Simulation summary

When AlMn5 in P4/mmm is calculated with LDA (remark: doubtful), the magnetic moment is 0.35 μB/atom. When Ta2O5 in Cmmm (at 3 GPa) is calculated with optPBE-vdW, the calculated smallest direct gap is 2.837 eV. Experimentally, Ta2O5 (Amm2) at ambient pressure has a band gap of 4.0 eV (powder, diffuse reflectance). We ran SevenNet-l3i5 (machine-learned potential) on CdCo2P2 in I4/mmm and found that its volume is 13.4 Å³/atom. When LiPS in P2_1/m is calculated with optB88-vdW, the lowest optical phonon at the zone centre (negative if imaginary) is 76.81 cm⁻¹. We ran PBEsol on Cu4NbLi in F-43m and found that its bulk modulus is 141 GPa. We ran PET-MAD-S 1.6 (machine-learned potential) on Hg5S2Se2Te in Imm2 and found that its volume is 29.3 Å³/atom. When LaLuInF7 in Amm2 is calculated with PBEsol, the hole mass (harmonic mean over directions) is 4.687 m_e. When VHfI6 in P-31m is calculated with r2SCAN+D3(BJ) (remark: not the ground state), the lowest optical phonon at the zone centre (negative if imaginary) is 37.68 cm⁻¹.